Simulation summary

Calculations on LiBeAs (P6₃/mmc) with DFT-r2SCAN yield a mean lattice thermal conductivity at 300 K of 4.471 W/(m K), a lattice thermal conductivity across the c axis at 300 K of 5.901 W/(m K) and a mean lattice thermal conductivity at 300 K with a single isotope of each element of 4.491 W/(m K). With PET-MAD-S 1.6 (machine-learned potential), we obtain for NaLiNb₂O₄ (P-6m2) (2/2 SL) a mean lattice thermal conductivity at 300 K of 14.44 W/(m K), a lattice thermal conductivity across the c axis at 300 K of 19.67 W/(m K), a lattice thermal conductivity along the c axis at 300 K of 3.992 W/(m K) and a mean lattice thermal conductivity at 300 K with a single isotope of each element of 14.51 W/(m K). With PET-MAD-S 1.6+D3(BJ) (machine-learned potential), we obtain for ZnGa₂GeN₄ (I-42m) ((001) biaxial strain, ε = +4.5%) a mean lattice thermal conductivity at 300 K of 63.28 W/(m K), a lattice thermal conductivity across the c axis at 300 K of 64.22 W/(m K), a lattice thermal conductivity along the c axis at 300 K of 61.42 W/(m K) and a mean lattice thermal conductivity at 300 K with a single isotope of each element of 68.59 W/(m K). Calculations on B₂AsP (Pmc2₁) with DFT-r2SCAN yield a mean lattice thermal conductivity at 300 K of 284.6 W/(m K) and a mean lattice thermal conductivity at 300 K with a single isotope of each element of 299.4 W/(m K). With DFT-PBEsol, we obtain for HgZn₄SSe₄ (R3m) (remark: doubtful) a mean lattice thermal conductivity at 300 K of 1.438 W/(m K), a lattice thermal conductivity across the c axis at 300 K of 1.938 W/(m K) and a mean lattice thermal conductivity at 300 K with a single isotope of each element of 1.478 W/(m K). Calculations on t-LaVO₄ with PET-OMAD-S (machine-learned potential) yield a mean lattice thermal conductivity at 300 K of 3.387 W/(m K), a lattice thermal conductivity across the c axis at 300 K of 2.437 W/(m K), a lattice thermal conductivity along the c axis at 300 K of 5.288 W/(m K) and a mean lattice thermal conductivity at 300 K with a single isotope of each element of 3.392 W/(m K). Calculations on ilmenite-type LiAsO3 (R-3) with DFT-r2SCAN yield a mean lattice thermal conductivity at 300 K of 19.76 W/(m K), a lattice thermal conductivity across the c axis at 300 K of 26.15 W/(m K), a lattice thermal conductivity along the c axis at 300 K of 6.978 W/(m K) and a mean lattice thermal conductivity at 300 K with a single isotope of each element of 19.85 W/(m K). Calculations on ScInAl2N4 (R-3m) with DFT-PBEsol (remark: doubtful: the k-mesh, or the interpolation on it, may be too coarse) yield a mean lattice thermal conductivity at 300 K of 11.24 W/(m K), a lattice thermal conductivity along the c axis at 300 K of 6.989 W/(m K) and a mean lattice thermal conductivity at 300 K with a single isotope of each element of 11.25 W/(m K). Calculations on Sr₂SnO₄ (Pbam) with PET-OMat-S (machine-learned potential) yield a mean lattice thermal conductivity at 300 K of 6.229 W/(m K) and a mean lattice thermal conductivity at 300 K with a single isotope of each element of 6.262 W/(m K). Calculations on NaSrP (F-43m) with DFT-r2SCAN yield a mean lattice thermal conductivity at 300 K of 5.227 W/(m K) and a mean lattice thermal conductivity at 300 K with a single isotope of each element of 5.236 W/(m K). Calculations on CaF₂ (Fm-3m) (uniaxially strained by -1.5% along [111]) with PET-OMAD-S (machine-learned potential) yield a mean lattice thermal conductivity at 300 K of 9.405 W/(m K), a lattice thermal conductivity across the c axis at 300 K of 8.744 W/(m K), a lattice thermal conductivity along the c axis at 300 K of 10.72 W/(m K) and a mean lattice thermal conductivity at 300 K with a single isotope of each element of 9.452 W/(m K). In the lab, unstrained CaF2 (Fm-3m) shows a thermal conductivity of 9.7 W/(m K) (Kodak Irtran 3), a thermal conductivity of 10 W/(m K) (300 K) and a thermal conductivity of 9.2 W/(m K) (295 K). Calculations on ordered Si₀.₅Sn₀.₅ (Cm) with DFT-PBEsol (remark: doubtful) yield a mean lattice thermal conductivity at 300 K of 14.37 W/(m K) and a mean lattice thermal conductivity at 300 K with a single isotope of each element of 15.38 W/(m K). Calculations on B₃PAsSb (Cm) (uniaxially strained by +1.6% along [100]) with PET-OMAD-S (machine-learned potential) yield a mean lattice thermal conductivity at 300 K of 131.1 W/(m K) and a mean lattice thermal conductivity at 300 K with a single isotope of each element of 146.2 W/(m K). Calculations on Cd₅MgSTe₅ (P3m1) with DFT-PBEsol (remark: doubtful) yield a mean lattice thermal conductivity at 300 K of 2.886 W/(m K), a lattice thermal conductivity across the c axis at 300 K of 3.177 W/(m K) and a mean lattice thermal conductivity at 300 K with a single isotope of each element of 2.917 W/(m K). With PET-OMat-S (machine-learned potential), we obtain for ordered GaSb₀.₅As₀.₅ (R3m) (2/2 SL) a mean lattice thermal conductivity at 300 K of 13.40 W/(m K), a lattice thermal conductivity across the c axis at 300 K of 14.91 W/(m K), a lattice thermal conductivity along the c axis at 300 K of 10.39 W/(m K) and a mean lattice thermal conductivity at 300 K with a single isotope of each element of 13.62 W/(m K). With PET-OMat-S (machine-learned potential), we obtain for YScO₃ (P2₁/m) a mean lattice thermal conductivity at 300 K of 4.704 W/(m K) and a mean lattice thermal conductivity at 300 K with a single isotope of each element of 4.705 W/(m K). In the lab, YScO3 (cubic sesquioxide, Ia-3) shows a thermal conductivity of 4.1 W/(m K) (single crystal, undoped). With DFT-PBEsol, we obtain for InBN₂ (P-4m2) a mean lattice thermal conductivity at 300 K of 38.48 W/(m K), a lattice thermal conductivity across the c axis at 300 K of 41.75 W/(m K), a lattice thermal conductivity along the c axis at 300 K of 31.93 W/(m K) and a mean lattice thermal conductivity at 300 K with a single isotope of each element of 38.82 W/(m K). With DFT-PBEsol, we obtain for β-cristobalite-type GeO₂ (I-42d) a mean lattice thermal conductivity at 300 K of 10.86 W/(m K), a lattice thermal conductivity across the c axis at 300 K of 12.14 W/(m K), a lattice thermal conductivity along the c axis at 300 K of 8.302 W/(m K) and a mean lattice thermal conductivity at 300 K with a single isotope of each element of 11.01 W/(m K). When GeO2 (P42/mnm) is measured, the thermal conductivity is 52.9 W/(m K) (film, 1100 nm, along c, 300 K, time-domain thermoreflectance). Calculations on diamond cubic Si (Fd-3m) with DFT-PBEsol yield a mean lattice thermal conductivity at 300 K of 130.5 W/(m K) and a mean lattice thermal conductivity at 300 K with a single isotope of each element of 136.8 W/(m K). As measured, it has a thermal conductivity of 156 W/(m K) (300 K, bulk). Calculations on chalcopyrite ZnSnAs₂ (I-42d) with PET-OMat-S+D3(BJ) (machine-learned potential) yield a mean lattice thermal conductivity at 300 K of 14.05 W/(m K), a lattice thermal conductivity across the c axis at 300 K of 13.99 W/(m K), a lattice thermal conductivity along the c axis at 300 K of 14.17 W/(m K) and a mean lattice thermal conductivity at 300 K with a single isotope of each element of 14.41 W/(m K). When ZnSnAs2 (I-42d) is measured, the thermal conductivity is 15 W/(m K) (chalcopyrite, 300 K). With PET-OMAD-S (machine-learned potential), we obtain for MgZn₂S₃ (P3m1) a mean lattice thermal conductivity at 300 K of 17.02 W/(m K), a lattice thermal conductivity across the c axis at 300 K of 18.65 W/(m K), a lattice thermal conductivity along the c axis at 300 K of 13.75 W/(m K) and a mean lattice thermal conductivity at 300 K with a single isotope of each element of 17.73 W/(m K). With DFT-r2SCAN, we obtain for Cu2ScAlO4 (R-3m) (1 + 1 superlattice) a mean lattice thermal conductivity at 300 K of 18.10 W/(m K), a lattice thermal conductivity across the c axis at 300 K of 15.52 W/(m K), a lattice thermal conductivity along the c axis at 300 K of 23.26 W/(m K) and a mean lattice thermal conductivity at 300 K with a single isotope of each element of 18.35 W/(m K). With DFT-r2SCAN, we obtain for YLuNi₂Sb₂ (P-4m2) (2/2 SL) a mean lattice thermal conductivity at 300 K of 6.089 W/(m K), a lattice thermal conductivity across the c axis at 300 K of 6.654 W/(m K), a lattice thermal conductivity along the c axis at 300 K of 4.958 W/(m K) and a mean lattice thermal conductivity at 300 K with a single isotope of each element of 6.185 W/(m K). With PET-OMat-S (machine-learned potential), we obtain for ordered GaAs₀.₅P₀.₅ (P-4m2) (2/2 SL) a mean lattice thermal conductivity at 300 K of 26.83 W/(m K), a lattice thermal conductivity across the c axis at 300 K of 29.09 W/(m K), a lattice thermal conductivity along the c axis at 300 K of 22.31 W/(m K) and a mean lattice thermal conductivity at 300 K with a single isotope of each element of 27.43 W/(m K). In experiments on GaAs0.5P0.5 (alloy, F-43m), the thermal conductivity is 0.14 W/(cm K) (polycrystal, 273 K, Te-, Se- or Si-doped, n = 2-4e18 cm-3). Calculations on B3N2As (I-4m2) with PET-OMat-S+D3(BJ) (machine-learned potential) yield a mean lattice thermal conductivity at 300 K of 91.41 W/(m K), a lattice thermal conductivity across the c axis at 300 K of 113.0 W/(m K) and a mean lattice thermal conductivity at 300 K with a single isotope of each element of 95.65 W/(m K). Calculations on rutile SnO₂ (uniaxially strained by +2.4% along [100]) with PET-OMat-S+D3(BJ) (machine-learned potential) yield a mean lattice thermal conductivity at 300 K of 34.63 W/(m K), a lattice thermal conductivity across the c axis at 300 K of 28.86 W/(m K), a lattice thermal conductivity along the c axis at 300 K of 46.17 W/(m K) and a mean lattice thermal conductivity at 300 K with a single isotope of each element of 36.42 W/(m K). Experimentally, unstrained SnO2 (P42/mnm) has a thermal conductivity of 0.295 W/(cm K) (ceramic, 338.2 K, 98 wt% SnO2, bulk density 6.5 g/cm3). Experimentally, unstrained SnO2 (rutile, P42/mnm) has a thermal conductivity of 55 W/(m K) (in the basal plane). Experimentally, unstrained SnO2 (tetragonal, P42/mnm) has a thermal conductivity of 51.4 W/(m K) (single crystal, along c, 298 K, laser flash). With DFT-PBEsol, we obtain for zincblende AlAs a mean lattice thermal conductivity at 300 K of 75.12 W/(m K) and a mean lattice thermal conductivity at 300 K with a single isotope of each element of 75.12 W/(m K). When it is measured, the thermal conductivity is 0.91 W/(cm K), or 91 W/(m K). Calculations on ordered Si₀.₂₅Ge₀.₇₅ (Cmcm) with PET-MAD-S 1.6 (machine-learned potential) yield a mean lattice thermal conductivity at 300 K of 48.77 W/(m K) and a mean lattice thermal conductivity at 300 K with a single isotope of each element of 55.98 W/(m K). With PET-MAD-S 1.6+D3(BJ) (machine-learned potential), we obtain for B₄PAsSb₂ (Amm2) ((010) biaxial strain, ε = +1.5%) a mean lattice thermal conductivity at 300 K of 130.3 W/(m K) and a mean lattice thermal conductivity at 300 K with a single isotope of each element of 151.1 W/(m K). Calculations on Se (R-3) with PET-OMat-S+D3(BJ) (machine-learned potential) yield a mean lattice thermal conductivity at 300 K of 1.238 W/(m K), a lattice thermal conductivity across the c axis at 300 K of 1.573 W/(m K), a lattice thermal conductivity along the c axis at 300 K of 0.567 W/(m K) and a mean lattice thermal conductivity at 300 K with a single isotope of each element of 1.258 W/(m K). In the lab, Se (P3121) shows a thermal conductivity of 4.5 W/(m K) (along c, 300 K). In the lab, Se (gray, P3121) shows a thermal conductivity of 1.31 W/(m K) (in the basal plane, 300 K). In the lab, Se (hexagonal, P3121) shows a thermal conductivity of 2.04 W/(m K) (298 K). Calculations on GeSi₅ (I-4m2) (uniaxially strained by -1% along [110]) with PET-OMat-S (machine-learned potential) yield a mean lattice thermal conductivity at 300 K of 58.64 W/(m K), a lattice thermal conductivity across the c axis at 300 K of 65.11 W/(m K) and a mean lattice thermal conductivity at 300 K with a single isotope of each element of 64.83 W/(m K). With PET-MAD-S 1.6 (machine-learned potential), we obtain for zincblende ZnS a mean lattice thermal conductivity at 300 K of 43.66 W/(m K) and a mean lattice thermal conductivity at 300 K with a single isotope of each element of 50.29 W/(m K). In experiments on it, the thermal conductivity is 0.264 W/(cm K) (zincblende, 273 K).